First-principles data

orthorhombic CaTi3O7 (space group Pnma), start: r²SCAN
functional: G0W0 from r²SCAN
least direct gap by G0W0 from r2SCAN: 5.76 eV
excess of the least direct gap over the band gap by G0W0 from r2SCAN: 0.00 eV

BiInTe (space group Pnma), start: r²SCAN
functional: G0W0 from r²SCAN
least direct gap by G0W0 from r2SCAN: 1.05 eV
excess of the least direct gap over the band gap by G0W0 from r2SCAN: 0.00 eV

tetragonal AgBSe2 (space group I-42d), start: r²SCAN
functional: G0W0 from r²SCAN
least direct gap by G0W0 from r2SCAN: 2.81 eV
excess of the least direct gap over the band gap by G0W0 from r2SCAN: 0.00 eV

monoclinic NdIO5 (space group C2/c), start: r²SCAN
functional: G0W0 from r²SCAN
remark: 4f levels left out
least direct gap by G0W0 from r2SCAN: 3.95 eV
excess of the least direct gap over the band gap by G0W0 from r2SCAN: 0.19 eV

monoclinic HgCd2Te3 (space group Cc), start: r²SCAN
functional: G0W0 from r²SCAN
least direct gap by G0W0 from r2SCAN: 1.05 eV
excess of the least direct gap over the band gap by G0W0 from r2SCAN: 0.00 eV

orthorhombic Ti2Sn3O10 (space group Cmm2), start: r²SCAN
functional: G0W0 from r²SCAN
least direct gap by G0W0 from r2SCAN: 3.88 eV
excess of the least direct gap over the band gap by G0W0 from r2SCAN: 0.00 eV

pyrite-type PtP2 (space group Pa-3), start: r²SCAN
functional: G0W0 from r²SCAN
least direct gap by G0W0 from r2SCAN: 2.05 eV
excess of the least direct gap over the band gap by G0W0 from r2SCAN: 0.40 eV

defect chalcopyrite CdGa2Se4 (space group I-4), start: r²SCAN
functional: G0W0 from r²SCAN
least direct gap by G0W0 from r2SCAN: 2.80 eV
excess of the least direct gap over the band gap by G0W0 from r2SCAN: 0.00 eV
lab value: smallest direct gap = 2.32 eV (thiogallate, 300 K, allowed transition, optical)

orthorhombic Ca2Si (space group Pnma), start: r²SCAN
functional: G0W0 from r²SCAN
least direct gap by G0W0 from r2SCAN: 0.86 eV
excess of the least direct gap over the band gap by G0W0 from r2SCAN: 0.00 eV
lab value: band gap = 0.9 eV (298 K, from conductivity slope or optical absorption edge, not stated which)

tetragonal MgInGaTe4 (space group I-4), start: r²SCAN
functional: G0W0 from r²SCAN
least direct gap by G0W0 from r2SCAN: 2.49 eV
excess of the least direct gap over the band gap by G0W0 from r2SCAN: 0.00 eV

monoclinic Ba2Hf3Nb4O18 (space group P21/c), start: r²SCAN
functional: G0W0 from r²SCAN
least direct gap by G0W0 from r2SCAN: 5.41 eV
excess of the least direct gap over the band gap by G0W0 from r2SCAN: 0.01 eV

Sr2GeSe4 (space group Ama2), start: r²SCAN
functional: G0W0 from r²SCAN
least direct gap by G0W0 from r2SCAN: 3.39 eV
excess of the least direct gap over the band gap by G0W0 from r2SCAN: 0.00 eV
lab value: band gap = 2.0 eV (optical)

beta-Al2TiO5
functional: G0W0 from r²SCAN
least direct gap by G0W0 from r2SCAN: 5.97 eV
excess of the least direct gap over the band gap by G0W0 from r2SCAN: 0.23 eV

Rb2Ca2O3 (space group P21/c), start: r²SCAN
functional: G0W0 from r²SCAN
least direct gap by G0W0 from r2SCAN: 4.70 eV
excess of the least direct gap over the band gap by G0W0 from r2SCAN: 0.05 eV

monoclinic Sr3Si2As4 (space group C2/c), start: r²SCAN
functional: G0W0 from r²SCAN
least direct gap by G0W0 from r2SCAN: 1.92 eV
excess of the least direct gap over the band gap by G0W0 from r2SCAN: 0.00 eV

BiBO3 (space group P21/c), start: r²SCAN
functional: G0W0 from r²SCAN
least direct gap by G0W0 from r2SCAN: 5.15 eV
excess of the least direct gap over the band gap by G0W0 from r2SCAN: 0.01 eV